Simulation summary

orthorhombic ScHSSe [Cmc21, no. 36], +2% biaxial strain in the (010) plane; LDA (remark: doubtful); mh* (harmonic average over directions): 0.491 m0
Gd2Ti2O7 [C2/m]; HSE; computed band gap: 5.51 eV; vs measured: Gd2Ti2O7 (cubic pyrochlore, Fd-3m): band gap = 3.5 eV
rhombohedral Al5GaInN7 [R3m, no. 160]; r²SCAN+SOC (remark: doubtful: it includes the strain energy of another functional's geometry); E_f: -1.19 eV/atom
Pb5GeO8 [P-1], -2% biaxial strain in the (001) plane; r²SCAN+rVV10; longest Pb bond length in the first coordination shell: 2.573 Å; strain component in the direction normal to (001): 2.025 %
rhombohedral Bi2ZnSe4 [R3m, no. 160]; r²SCAN+rVV10 (remark: doubtful); effective mass of electrons: 0.79 m0
cubic sodium carbide [Fm-3m, no. 225]; PET-OMat-S (machine-learned potential); E_f: 2.39 eV/atom; vs measured: NaC (I41/acd): formation enthalpy = 8.59 kJ/mol (at 298 K, from a table of selected values)
orthorhombic ordered InP0.2Sb0.8 [Cmmm, no. 65]; GGA-PBEsol; D(E) averaged from about 0.2 eV below to about 0.2 eV above EF: 0.477 states/eV per atom
orthorhombic SnGaFe4Os2 [Amm2, no. 38], -2.4% biaxial strain in the (010) plane; rVV10; D(E) averaged from about 0.2 eV below to about 0.2 eV above EF: 0.992 states/eV per atom; DOS spin polarization near EF: -25.77 %; maximum spin magnetic moment on a single atom: 2.040 μB
tetragonal AlTaK2O6 [I4/mmm, no. 139]; MACE-MPA-0 (machine-learned potential); volume: 12.5 Å^3/atom
hexagonal mercuric oxide [P63mc, no. 186]; MACE-MPA-0 (machine-learned potential) (remark: doubtful: it relaxed to a cell whose proportions differ from the given one's by over 8%); energy difference ΔE vs. the rock salt (B1) structure: -49.17 meV/atom
B11 TiAu [P4/nmm]; HSEsol; D(E) averaged from about 0.2 eV below to about 0.2 eV above EF: 0.391 states/eV per atom; ⟨vF⟩: 5.772 10⁵ m/s
orthorhombic calcium zirconate, -0.8% uniaxial strain along [010]; r²SCAN; lattice parameter along the a axis: 5.789 Å; b-axis lattice constant: 7.958 Å; unit-cell parameter c: 5.600 Å; crystallographic density Dx: 4.616 g/cm³; average nearest-neighbor distance: 2.144 Å; distance from oxygen to the closest atom in its first coordination shell: 2.094 Å; vs measured: CaZrO3 (perovskite, Pnma): a = 4.02 Å (pseudocubic cell, on the paper's own axes); unstrained CaZrO3 (perovskite type, Pnma): density = 4.621 g/cm³ (X-ray cell volume)
orthorhombic Au2BaP4 [Fddd, no. 70], at 2 GPa; HSE; volume: 22.2 Å^3/atom; vs measured: Au2BaP4 (Fddd) at ambient pressure: volume = 22.54 Å³/atom (293 K, diffraction)
trigonal In3Co2Ag4Au3 [P3m1, no. 156]; GGA-PBEsol; E_f: 0.15 eV/atom
monoclinic PbLi2GeS3Se [Cm, no. 8]; r²SCAN; volume: 21.7 Å^3/atom
monoclinic Sn2SrRb2S4 [C2/m, no. 12]; HSE; computed band gap: 1.35 eV
CsBrF6 [R-3m]; HSE (remark: doubtful); effective mass of electrons: 1.84 m0
monoclinic SnGe12Pb3 [Pm, no. 6]; r²SCAN; mean bond length between the Pb site and its 4 nearest neighbours: 2.706 Å
tetragonal CuAg9 [P4/m, no. 83], +1.5% biaxial strain in the (100) plane; r²SCAN; volume: 16.9 Å^3/atom
rhombohedral Pt3Mo [R-3m, no. 166]; MACE-MPA-0 (machine-learned potential); GH: 78.90 GPa; polycrystalline Young's modulus (Hill): 214.8 GPa; elastic modulus C11: 370.3 GPa; elastic modulus C12: 220.9 GPa; elastic modulus C13: 168.4 GPa; elastic modulus C33: 471.1 GPa
tetragonal calcium silicon nitride [P4/nmm, no. 129]; HSE; crystallographic density Dx: 3.488 g/cm³; average nearest-neighbor distance: 1.921 Å; lattice parameter along the a axis: 3.517 Å; unit-cell parameter c: 7.405 Å; mean bond length between the Si site and its 5 nearest neighbours: 1.856 Å
rhombohedral In4BAs4Sb [R3m, no. 160]; r²SCAN; volume: 26.9 Å^3/atom
trigonal MnAcTeO6 [P-31m, no. 162]; BEEF-vdW (remark: not the ground state); volume: 14.9 Å^3/atom
orthorhombic PtPdB [Pmn21, no. 31]; r²SCAN; lattice parameter along the a axis: 3.220 Å; b-axis lattice constant: 4.452 Å; unit-cell parameter c: 5.419 Å; crystallographic density Dx: 13.35 g/cm³; average nearest-neighbor distance: 2.121 Å